Calculated properties

formula & space group & case & functional & remark & result & experimental value \\
\hline
Sn2YKO6 & No. 225 & - & DFT-LDA & doubtful & reciprocal of the direction-averaged inverse hole effective mass 1.043 mₑ & - \\
Sn4SSe2Te & No. 25 & biaxially strained by -1% in the (001) plane & DFT-LDA & - & V/N 26.5 Å³/atom & - \\
HfSi2O6 & No. 21 & +5.4% shear, axes [100] and [010] & DFT-LDA & doubtful & reciprocal of the direction-averaged inverse hole effective mass 2.198 mₑ & - \\
BiAgCl4 & - & two-dimensional (2D) nanosheet & DFT (PBEsol) & - & unit-cell edge length a 3.971 Å; unit cell dimension b 7.037 Å; mean nearest-neighbour distance 2.689 Å; thickness d from the bottommost to the topmost atom 3.219 Å & - \\
AlIrRuTi & No. 99 & - & PET-MAD-S 1.6 (machine-learned potential) & - & elastic stiffness c44 99.59 GPa; Poisson's ratio (Hill) 0.260; aggregate compressional wave velocity V_P 5.676 km/s; isotropic aggregate V_S 3.231 km/s; Debye temperature from elastic wave velocities 442.9 K & - \\
AuTh & No. 63 & biaxially strained by +1.5% in the (001) plane & r2SCAN meta-GGA & - & unit-cell edge length a 3.926 Å; unit cell dimension b 11.95 Å; lattice parameter c 4.500 Å; theoretical density 13.50 g/cm3; mean nearest-neighbour distance 3.006 Å; distance from gold to the closest atom in its first coordination shell 2.908 Å & - \\
GaAlSc2Cd2O8 & No. 6 & - & MACE-MPA-0 (machine-learned potential) & without LO-TO splitting & highest optical phonon frequency at Γ 639 cm-1 & - \\
Pb4SSeTe2 & No. 6 & - & rev-vdW-DF2 & - & theoretical density 7.804 g/cm3; mean nearest-neighbour distance 3.029 Å; unit-cell edge length a 4.529 Å; unit cell dimension b 4.457 Å; lattice parameter c 12.60 Å; ∠(a, c) of the conventional cell 90.14 deg & - \\
ZrN & P63/mmc & - & PW91 & doubtful & mean magnitude of the group velocity on the Fermi surface 4.572 10⁵ m/s & - \\
Li6NbAsO8 & P2 & - & SevenNet-l3i5 (machine-learned potential) & - & formation enthalpy -2.07 eV per atom & - \\
PtPdSi & P-62m & -1% biaxial strain in the (0001) plane & SevenNet-l3i5 (machine-learned potential) & - & strain energy 1.642 meV/atom; mean biaxial stress (tension positive) -1.805 GPa & - \\
α-cristobalite silicon dioxide & - & at 1.5 gigapascals & r2SCAN+rVV10 & - & m_e* 0.49 mₑ & SiO2 (amorphous): electron mass 0.5 m_e (film, tunnelling effective mass, thermally grown thin oxide, Fowler-Nordheim tunnelling) \\
rutile TiO2 & P42/mnm & - & DFT (PBEsol) & - & K_0 226 GPa & bulk modulus 206 GPa (rutile) \\
SnCdO2 & No. 11 & at 2 gigapascals & PBE0@PBE & - & computed E_gap 1.67 eV & - \\
Ag2Zr & No. 139 & - & PET-OMAD-S (machine-learned potential) & without LO-TO splitting & highest optical phonon frequency at Γ 197 cm-1 & - \\
Li2SmNd & Fm-3m & - & r2SCAN meta-GGA & - & V/N 31.1 Å³/atom & - \\
Rh2Th & No. 194 & at 3 gigapascals & r2SCAN meta-GGA & - & V/N 18.6 Å³/atom & Rh2Th (P63/mmc) at ambient pressure: volume 18.09 Å³/atom (diffraction) \\
GaScYN3 & No. 44 & - & PET-OMAD-S (machine-learned potential) & - & formation enthalpy -1.27 eV per atom & - \\
RuFe2Mn3As3 & No. 38 & +0.8% [100] uniaxial strain & DFT (PBE) & - & net magnetization 1.40 μB/atom & - \\
AlScN2 & No. 33 & - & r2SCAN meta-GGA & - & V/N 12.1 Å³/atom & - \\
PtVS4 & No. 10 & - & PBE+D3(BJ) & - & formation enthalpy -0.61 eV per atom & - \\
HgZnSeTe & P3m1 & - & r2SCAN meta-GGA & - & formation enthalpy -0.39 eV per atom & - \\
ReCrBa2O6 & No. 225 & same cell size and shape as Sr2CrReO6 & DFT (PBEsol) & doubtful & N(E) within ~0.2 eV of E_F 0.242 states/eV per atom; spin polarization around the Fermi energy -98.99 %; largest atomic spin magnetic moment 2.117 Bohr magnetons & - \\
Be2AsI & No. 156 & - & DFT-LDA & - & m_e* 0.39 mₑ & - \\
zinc blende mercuric selenide & No. 216 & at 2 gigapascals & PBE+D3 & - & V/N 28.7 Å³/atom & HgSe (F-43m) at ambient pressure: volume 28.15 Å³/atom (diffraction) \\
PdCo8Fe3 & No. 10 & biaxially strained by -2% in the (010) plane & DFT (PBEsol) & doubtful & strain energy 7.579 meV/atom & - \\
Zn2Ni2OF6 & No. 227 & - & PBE+U & - & net magnetization 0.00 μB/atom & - \\
SnNi3PbS2 & No. 166 & biaxially strained by +2.4% in the (0001) plane & DFT (PBE) & - & unit-cell edge length a 5.657 Å; lattice parameter c 13.59 Å; theoretical density 7.488 g/cm3; mean nearest-neighbour distance 2.368 Å; distance from tin to the closest atom in its first coordination shell 2.829 Å; maximum distance from Sn to its first-shell neighbors 2.829 Å & - \\
α-cristobalite-like CO2 & P41212 & - & PET-MAD-S 1.6 (machine-learned potential) & - & elastic stiffness c44 202.7 GPa & - \\
VZrSe4 & No. 123 & - & DFT (PBE) & - & net magnetization 0.33 μB/atom & - \\
SnSi2O6 & C2 & +1.6% biaxial strain in the (001) plane & DFT (PBE) & - & reciprocal of the direction-averaged inverse hole effective mass 2.797 mₑ & - \\
Al2PAs & R3m & - & GFN1-xTB (tight binding) & without LO-TO splitting & highest optical phonon frequency at Γ 393 cm-1 & - \\